First-principles data

## lead hafnium zirconium oxide (Pb<sub>2</sub>HfZrO<sub>6</sub>) (Cm, monoclinic)
HSE06 results
calculated lowest direct bandgap: 3.69 eV

## Li<sub>4</sub>Cr<sub>2</sub>Si<sub>3</sub>O<sub>10</sub> (C2/c, monoclinic)
r2SCAN+U results
volume: 10.9 Å3/atom

## potassium copper phosphide (K<sub>2</sub>CuP) (Cmcm, orthorhombic), (110) slab
r2SCAN results
surface energy: 0.41 J m⁻²

## lanthanum nickel arsenide (LaNiAs<sub>2</sub>) (I-4m2, tetragonal)
the RPA on the bulk modulus (on r2SCAN's orbitals) results
random phase approximation (RPA) bulk modulus B: 100.3 GPa

## rock-salt CaS (Fm-3m)
r2SCAN results
heat of formation: -2.46 eV/atom
experiment: formation enthalpy -476 kJ/mol, or -2.47 eV/atom (298 K)

## Fe2AlB2 (Cmmm), (061) surface
r2SCAN results
surface energy: 2.40 J m⁻²

## hübnerite (manganese tungstate)
r2SCAN+U results
bulk modulus B: 139 GPa
experiment: bulk modulus 131 GPa (single crystal, high-pressure single-crystal diffraction of Macavei and Schulz)

## CrCl<sub>2</sub>F (C2/m, monoclinic)
r2SCAN+rVV10 results
volume: 20.1 Å3/atom

## Au-Al compound AuAl (Pnma, orthorhombic)
r2SCAN results
modulus of rigidity: 28 GPa
Young's modulus: 78 GPa

## Ti6ZnSn (P-6m2), double counting: fixed, bands: r2scan, kelvin: 600
r2SCAN+DMFT at 600 K with a fixed double counting, paramagnetic results
E<sub>g</sub> (DMFT, paramagnetic): 0.0 eV
DMFT quasiparticle mass enhancement m*/m<sub>b</sub>: 1.24
γ<sub>DMFT</sub> per f.u.: 14.2 mJ/(mol K²)
long-time local moment from DMFT: 0.16 μB
DMFT instantaneous local magnetic moment: 1.665 μB

## indium tin telluride (In<sub>2</sub>SnTe) (I-42d, tetragonal)
HSE06 results
volume: 36.5 Å3/atom

## hR24-WB<sub>3</sub>
r2SCAN results
bulk modulus B: 300 GPa

## bismuth scandium oxide (BiScO<sub>4</sub>) (P2/c, monoclinic)
r2SCAN results
remark: the crystal is unstable
decomposition energy per O<sub>2</sub> released: -0.49 eV per molecule

## Na2MnTiS4 (P2/m)
r2SCAN results
remark: the magnetic order is undecided
highest magnetic moment on any atom: 4.18 μB
μ_0M_s: 0.39 T
unsigned degree of spin polarisation at E<sub>F</sub>: 100 %
E(lowest non-FM order) − E(FM): 4 meV per magnetic atom

## YMnSn2 (Pbam)
r2SCAN results
volume: 23.2 Å3/atom

## lithium chromium fluoride (Li<sub>2</sub>CrF<sub>6</sub>) (P2<sub>1</sub>/c, monoclinic), element: Cr
r2SCAN+U+V results
mean U_LR (r2SCAN): 4.84 eV
mean extended Hubbard parameter V for metal–ligand pairs (r2SCAN, linear response): 1.68 eV